[r2SCAN+D4] indium arsenide: volume = 28.2 Å³/atom [observed: volume = 27.79 Å³/atom (diffraction)]
[DFT (PBEsol)] CdCoF₄ [Cmmm, orthorhombic]: volume = 13.3 Å³/atom
[PET-MAD-S 1.6 (machine-learned potential)] MgCu2-type SrAl₂ [Fd3̄m, cubic]: volume = 23.6 Å³/atom
[vdW-DF-cx] GeBi₄Te₇ [P3̄m1, trigonal]: volume = 32.8 Å³/atom
[PET-OMat-S (machine-learned potential)] NbZr₂O₆ [P3̄m1, trigonal]: volume = 11.0 Å³/atom
[DFT (PBEsol)] In₂Ga₂As₃Sb [Pm, monoclinic], +1% biaxial strain in the (001) plane: volume = 27.1 Å³/atom
[revPBE] WMoN2 [P3m1], -2% biaxial strain in the (10-10) plane: volume = 11.9 Å³/atom
[PET-OMat-S (machine-learned potential)] ordered Ga₀.₅Al₀.₅Sb [R3m, rhombohedral]: volume = 30.1 Å³/atom
[DFT (PBEsol)] AlCu [P6̄m2, hexagonal], +2% uniaxial strain along [1-100]: volume = 13.4 Å³/atom [observed: unstrained AlCu (C2/m): volume = 14.03 Å³/atom (diffraction)]
[PBE+U] Cu₄NiF₇ [F4̄3m, cubic]: volume = 15.0 Å³/atom
[PET-MAD-S 1.6+D3(BJ) (machine-learned potential)] Bi2Sb2S3Te3 [Cm]: volume = 29.5 Å³/atom
[r2SCAN+D3(BJ)] Hf4N3 [I4/mmm], +1% biaxial strain in the (001) plane: volume = 13.3 Å³/atom